Computed values

At the HSE level, the (11-20) surface of Mn2SnF6 (P-31m) (8.3 Å film) shows a calculated E_gap of 4.51 eV. At the GGA-PBEsol level, MgCuSiO4 (Imma, no. 74) shows a formation energy from the elements of -2.10 eV atom⁻¹. According to PET-OMAD-S+D3(BJ) (machine-learned potential), the Pb(Al) defect (site 3 of 3) in InGaAl2P4 (P-4m2, no. 115) (1 in 8) has a substitution energy of 2.27 eV. According to HSE12s, the (110) TaPt surface (P4/nmm, no. 129) (9.4 Å film) has a density of states within about 0.2 eV of the Fermi energy of 0.651 states/eV per atom. According to GGA-PBEsol, the (101) ordered Ta0.2Nb0.8Mn surface (P4/mmm, no. 123) (11.9 Å film) has a vacuum work function of 3.94 eV. At the r²SCAN level, the Li(Si) defect in Nb5Si3 (P63/mcm, no. 193) (1 in 12) shows a lattice constant a of 7.548 Å, a c lattice constant of 5.237 Å, an average distance from the dopant site to its 11 nearest neighbors of 2.768 Å and a ΔV_atom/V_atom of 0.014 %. According to HSE, TaNb4Ga3 (C2/c, no. 15) has a density of states within about 0.4 eV of the Fermi energy of 0.468 states/eV per atom. According to HSE, RbLi2AcBi2 (C2/m, no. 12) has a lattice constant a of 8.509 Å, a b lattice parameter of 4.917 Å, a c lattice constant of 9.647 Å, a calculated density of 6.125 g/cm³, a ⟨d_NN⟩ of 3.116 Å and an average nearest-neighbor distance around Bi (CN = 3) of 2.847 Å. According to r²SCAN, the Au(Ru) defect (next to 6 Ru and 8 V) in V2Ru3Zn (P4/mmm, no. 123) (1 in 12) has a substitution energy of 1.33 eV. At the PET-MAD-S 1.6 (machine-learned potential) level, YCuIn (P-62m) shows a V/N of 21.0 Å^3/atom. According to HISS, Ag2CdSnSe4 (Pm) has a calculated gap between the highest occupied and lowest unoccupied levels of 0.194 eV. According to GGA-PBEsol, the F(O) defect (site 1 of 11) in Magnéli phase Ti6O11 (1 in 22) has a density of states within about 0.4 eV of the Fermi energy of 0.578 states/eV per atom, a DOS spin polarization near E_F of 13.12 %, a net magnetic moment of the simulation cell (spin only) of 1.907 μB and a highest spin magnetic moment among all atomic sites of 0.317 μB. According to PET-OMat-S (machine-learned potential), HfPd4Au4 (I4/mmm, no. 139) has a V/N of 16.8 Å^3/atom. At the SevenNet-0+D3(BJ) (machine-learned potential) level, the (010) surface of Sr2CdTeO6 (C2/m) (8.6 Å film) shows a surface formation energy of 1.15 J/m^2. At the N12 level, the (10-10) surface of YRh2Sn (P63/mmc) (11.5 Å film) shows a vacuum work function of 3.56 eV. According to DFT-LDA, a 2D form of TiS3 (Cmcm, no. 63) (1 layer) has an E_vac − E_VBM of 5.35 eV. According to rVV10, HfSn2S3Se3 (R3, no. 146) has a formation energy from the elements of -0.70 eV atom⁻¹. At the GGA-PBEsol level, the (110) Ra2Sn surface (Fm-3m, no. 225) (9.0 Å film) shows a vacuum work function of 2.71 eV. According to HSE, FeOs2RuAl8 (Pm, no. 6) has a net magnetic moment μ of 0.16 μB per atom. According to PET-OMat-S (machine-learned potential), Y4Hf2AsP5 (C2/m, no. 12) has a formation energy from the elements of -1.51 eV atom⁻¹. According to HSE, the (110) surface of La3NTeSe (P21/m) (7.6 Å film) has a density of states within about 0.2 eV of the Fermi energy of 0.286 states/eV per atom. At the r²SCAN+D3(BJ) level, β-In2S3 shows a formation energy from the elements of -0.85 eV atom⁻¹. Measurements on it find a formation enthalpy of -360 kJ/mol (298 K, thermochemical tables). At the HSE level, the v(Ag)^0 defect (5-fold site) in BaAg3In4 (P4/mmm, no. 123) (32-atom cell, from the pure elements) (remark: doubtful: it includes the strain energy of another functional's geometry) shows a formation enthalpy of 0.61 eV. According to AM05, the v(Si)^0 defect (next to 2 Ge, 1 Si and 1 Sn) in ordered Si0.5Ge0.375Sn0.125 (Amm2, no. 38) (32-atom cell) has a calculated gap between the highest occupied and lowest unoccupied levels of 0.000 eV.